Calculated properties

When TiSiO₄ (I-4) is calculated with PBE+U, the V/N is 19 Å³/atom. We ran DFT-PBEsol on NiCoSi (Pnma) and found that its V/N is 11 Å³/atom. We ran PET-OMat-S (machine-learned potential) on InGa3O6 (Cm) (-1% uniaxial strain along [001]) and found that its V/N is 12 Å³/atom. In the lab, MgAu (Pm-3m) shows a volume of 17.31 Å³/atom (diffraction). When B2 MgAu is calculated with DFT-r2SCAN, the V/N is 17 Å³/atom. When ScN (Fm-3m) is measured, the volume is 11.39 Å³/atom (diffraction). When zinc blende ScN (F-43m) is calculated with LAK, the V/N is 15 Å³/atom. We ran DFT-PBEsol on KEuPd₅Ag₅ (Cmm2) and found that its V/N is 19 Å³/atom. We ran revPBE+D3 on ordered Rb₀.₅K₀.₅Br₀.₅I₀.₅ (P4/mmm) (ε_biax = +2.4% in the (001) plane) and found that its V/N is 50 Å³/atom. When Fe6PdPt (P4/mmm) is calculated with EAM (force field), the V/N is 12 Å³/atom. In experiments on unstrained CoSi2 (Fm-3m), the volume is 12.87 Å³/atom (diffraction). We ran DFT-PBEsol on CaF2-type CoSi₂ (uniaxially strained by -1% along [111]) and found that its V/N is 12 Å³/atom. When ordered In₀.₅Ga₀.₅N (Pmmn) is calculated with rev-vdW-DF2, the V/N is 13 Å³/atom. When BaSrTi2O6 (P4mm) is calculated with DFT-r2SCAN, the V/N is 13 Å³/atom. We ran SevenNet-l3i5 (machine-learned potential) on ordered Hf₀.₅Zr₀.₅Se₂ (P2₁/m) and found that its V/N is 23 Å³/atom. We ran DFT-PBE on LuAlO₃ (C2/m) (at a pressure of 2 GPa) and found that its V/N is 12 Å³/atom. We ran DFT-PBE on CdHg₅Te₆ (C2) (ε_biax = +1% in the (001) plane) and found that its V/N is 34 Å³/atom. We ran vdW-DF-cx on W3MoS8 (P-6m2) and found that its V/N is 18 Å³/atom. We ran PBE+D3(BJ) on Sb4SeTe5 (R-3m) (-1.5% biaxial strain in the (001) plane) and found that its V/N is 30 Å³/atom. We ran SevenNet-0 (machine-learned potential) on ordered BaZr₀.₅Hf₀.₅O₃ (Fm-3m) and found that its V/N is 15 Å³/atom. We ran DFT-PBE on ZnSiN₂ (R3m) and found that its V/N is 11 Å³/atom. We ran PET-MAD-S 1.6 (machine-learned potential) on ordered Hf₀.₂₅Zr₀.₇₅N (P4/mmm) (ε_biax = +2.4% in the (001) plane) and found that its V/N is 13 Å³/atom. When CoNi₂CuAl₄ (Pmmm) (uniaxially strained by +0.75% along [001]) is calculated with DFT-PBEsol, the V/N is 12 Å³/atom. We ran SevenNet-0+D3(BJ) (machine-learned potential) on ordered In₀.₅Ga₀.₅AlO₃ (R3) (uniaxially strained by -3% along [11-20]) and found that its V/N is 10 Å³/atom. We ran DFT-r2SCAN on IrNiSi2 (P4mm) and found that its V/N is 13 Å³/atom. When ordered CuS₀.₅Se₀.₅ (P3m1) (at a pressure of 10 GPa) is calculated with DFT-PBE, the V/N is 17 Å³/atom. We ran PBE+U+D3(BJ)-ATM on ordered Mg₀.₅Zn₀.₅O (R-3m) (uniaxially strained by -0.75% along [0001]) and found that its V/N is 10 Å³/atom.